First-principles data

rVV10 run on monoclinic ZnPb2I6 (C2/m) finished: incompressibility = 16 GPa
HSE run on orthorhombic TiTaSi4 (F222) finished: cell volume per atom = 14 Å³/atom
r²SCAN run on PtAg5 (Cmmm) finished: cell volume per atom = 17 Å³/atom
rVV10 run on orthorhombic copper(I) iodide (Cmme) (remark: without LO-TO splitting) finished: top zone-centre optical mode = 233 cm^-1 [experiment: CuI (zinc blende (gamma), F-43m): highest zone-centre phonon = 133.3 cm⁻¹ (single crystal, 10 K, first-order Raman scattering)]
BEEF-vdW run on triclinic Mo8NbW (P-1), on the lattice of Mo8CrW finished: density of states within about 0.2 eV of the Fermi energy = 0.545 states/eV per atom
GGA-PBEsol run on monoclinic LuAgSe2 (P2/m) finished: isotropic aggregate VS = 1.664 km/s, ΘD (elastic) = 191.7 K
PET-OMAD-S (machine-learned potential) run on orthorhombic ordered Mg0.5Cd0.25Zn0.25Te (Pmm2), +3.38% shear strain between [010] and [100] finished: energy difference ΔE with respect to the unstrained lattice = 0.943 meV atom⁻¹, shear stress τ = 0.282 GPa
r²SCAN run on trigonal Pb3S2Se (P-3m1) finished: incompressibility = 56 GPa
SevenNet-l3i5 (machine-learned potential) run on tetragonal YScIn2N4 (I-4m2), +4.5% biaxial strain in the (001) plane, other dimensions held finished: energy difference ΔE with respect to the unstrained lattice = 50.50 meV atom⁻¹, half-trace of the in-plane stress tensor (compression negative) = 11.99 GPa
r²SCAN run on trigonal diniobium carbide (P-3m1), +2.4% biaxial strain in the (10-10) plane (remark: without LO-TO splitting) finished: top zone-centre optical mode = 631 cm^-1
LDA run on monoclinic ordered Hf0.5Ti0.5Se2 (P2/m) finished: density of states within about 0.2 eV of the Fermi energy = 0.263 states/eV per atom
GGA-PBEsol run on Mg2Cu (P63/mmc), on the lattice of Mg2Pd finished: density of states within about 0.2 eV of the Fermi energy = 0.303 states/eV per atom, unscreened plasma energy averaged over polarisation directions = 7.266 eV, unscreened plasma energy in the basal plane = 7.381 eV, Drude plasma energy ħω_p along the c axis = 7.031 eV, ρ × λ (directional average) = 10.25 10⁻¹⁶ Ω m², ρλ perpendicular to the c-axis = 10.11 10⁻¹⁶ Ω m²